First-principles data

At the GGA-PBE level, antimony substituting for tellurium in BaCd2CTe in P3m1 (1 out of 6) shows a lattice parameter along the a axis of 4.379 Å, a c lattice constant of 7.977 Å, a mean distance between the dopant and its 7 nearest neighbours of 3.200 Å and a lattice volume change on a per-atom basis of -0.457 %.

According to GGA-PBE, Li2SiMoTe6 in Cm has a lattice parameter along the a axis of 12.48 Å, a unit-cell parameter b of 8.405 Å and a c lattice constant of 7.186 Å.

At the PBE+D3(BJ) level, VMoS2Se2 in P-6m2 ((0001) biaxial strain ε∥ = +2.4%, ordered-cell indexing) shows a lattice parameter along the a axis of 3.284 Å and a c lattice constant of 12.13 Å.

At the GGA-PBEsol level, chromium tetraboride in Immm shows a lattice parameter along the a axis of 2.830 Å, a unit-cell parameter b of 4.713 Å, a c lattice constant of 5.467 Å, a density ρ of 4.338 g/cm3, a mean nearest-neighbour (NN) spacing of 1.796 Å and a shortest interatomic distance d_min of 1.724 Å. Experimentally, it has a = 2.866, b = 4.744, c = 5.477 Å (diffraction, on the paper's own axes). Experimentally, CrB4 (orthorhombic, Pnnm) has a density of 4.25 g/cm³.

At the GGA-PBEsol level, alpha-germanium monotelluride shows a lattice parameter along the a axis of 4.155 Å and a c lattice constant of 10.43 Å. As measured, it has a = 4.17, c = 10.71 Å (rhombohedral).

According to LDA, an atomically thin sheet of niobium diselenide has a lattice parameter along the a axis of 3.397 Å and a vertical height h between the lowest and highest atoms of 3.330 Å.

At the r²SCAN level, NaLiNb2O6 in R3 shows a lattice parameter along the a axis of 5.338 Å and a c lattice constant of 13.87 Å.

According to GGA-PBEsol, LaRu3GeSi in P-6c2 has a lattice parameter along the a axis of 5.601 Å and a c lattice constant of 7.378 Å.

At the GGA-PBEsol level, PdNiSi2 in Pmn21 shows a lattice parameter along the a axis of 3.392 Å, a unit-cell parameter b of 5.363 Å, a c lattice constant of 5.825 Å, a density ρ of 6.936 g/cm3, a mean nearest-neighbour (NN) spacing of 2.332 Å and a shortest interatomic distance d_min of 2.330 Å.

According to r²SCAN, gallium substituting for silicon (site 1 of 4) in IrPt3Si4 in Pm (x_Ga = 25%) has a lattice parameter along the a axis of 5.495 Å, a unit-cell parameter b of 3.575 Å, a c lattice constant of 6.144 Å, a mean distance between the dopant and its 8 nearest neighbours of 2.624 Å and a lattice volume change on a per-atom basis of 1.734 %.

According to r²SCAN, ZrAl3-type Pd3Tl has a lattice parameter along the a axis of 4.140 Å and a c lattice constant of 15.43 Å. Experiment gives it a = 4.107, c = 15.303 Å (X-ray and neutron powder diffraction).

At the GGA-PBEsol level, chlorine substituting for oxygen (next to 1 Ge and 2 Si) in GeSiO4 in Cmmm (1 out of 16) shows a lattice parameter along the a axis of 6.057 Å, a unit-cell parameter b of 7.047 Å, a c lattice constant of 2.803 Å, a mean distance between the dopant and its 3 nearest neighbours of 2.353 Å and a lattice volume change on a per-atom basis of 14.50 %.